As$_{2}$In$_{3}$N in P3m1, trigonal
functional: SCAN
density of states within about 0.2 eV of the Fermi level: 0.115 states/eV per atom

La3Al2GaO9 in P-3m1
functional: PBE
volume: 11.4 Å³ per atom

C$_{2}$CoMnO$_{6}$ in R$\bar{3}$, rhombohedral
functional: PET-OMat-S (machine-learned potential)
elastic constant C44: 42.23 GPa
Poisson's ratio (Hill average): 0.291
longitudinal speed of sound in a polycrystal: 6.697 km/s
transverse speed of sound in a polycrystal: 3.633 km/s
elastic Debye temperature: 556.4 K

cubic europium(II) titanate, pressure: 12 GPa
functional: PBE
largest spin moment on one atom: 6.858 μB

NaO$_{4}$TiV in Pnma, orthorhombic
functional: r2SCAN
magnetic moment: 0.29 μB per atom

Ge$_{2}$Ni$_{3}$PtSi$_{2}$ in Pm, monoclinic
functional: SevenNet-l3i5 (machine-learned potential)
lowest optical phonon at the zone centre (negative if imaginary): 83.94 cm⁻¹

MgO$_{2}$Zn in R3m, rhombohedral, -2.25% (10$\bar{1}$0) biaxial strain
functional: rigid-ion Morse (force field)
remark: without LO-TO splitting
highest zone-center phonon: 663 cm⁻¹

AlN$_{2}$Sc in Pna2$_{1}$, orthorhombic
functional: PBE
energy relative to the C2/m structure: -71.34 meV/atom

Si$_{4}$TiW in F222, orthorhombic, +1.6% (001) biaxial strain
functional: PET-OMAD-S (machine-learned potential)
energy relative to the unstrained cell: 7.113 meV/atom
mean in-plane stress, positive in tension: 5.025 GPa

S$_{8}$Ti$_{3}$V in P2/m, monoclinic
functional: LDA
magnetic moment: 0.01 μB per atom

MgGeN$_{2}$ (magnesium germanium nitride) in P3m1, trigonal
functional: PET-OMat-S (machine-learned potential)
remark: without LO-TO splitting
highest zone-center phonon: 787 cm⁻¹

Al$_{2}$NiZnZr$_{2}$ in C2/m, monoclinic, -1% (001) biaxial strain
functional: PBEsol
volume: 16.3 Å³ per atom

MnOsScV in F$\bar{4}$3m, cubic
functional: r2SCAN
remark: doubtful
density of states within about 0.2 eV of the Fermi level: 0.718 states/eV per atom
mean Fermi velocity: 4.330 10⁵ m/s
spin polarisation near the Fermi level: -34.42 %
largest spin moment on one atom: 3.356 μB

14H-SiC in P3m1, +1.6% uniaxial strain along [11-20]
functional: PBEsol
energy relative to the unstrained cell: 3.676 meV/atom
uniaxial stress, positive in tension: 7.103 GPa

zinc-blende gallium mononitride
functional: r2SCAN
theoretical band gap: 2.13 eV
lab value: band gap = 3.27 eV (zincblende, direct)

LaRu$_{3}$Si$_{2}$ in P6/mmm, hexagonal, -2.4% (0001) biaxial strain
functional: PBE
volume: 16.6 Å³ per atom
lab value: unstrained LaRu3Si2 (P63/m): volume = 16.55 Å³/atom (diffraction)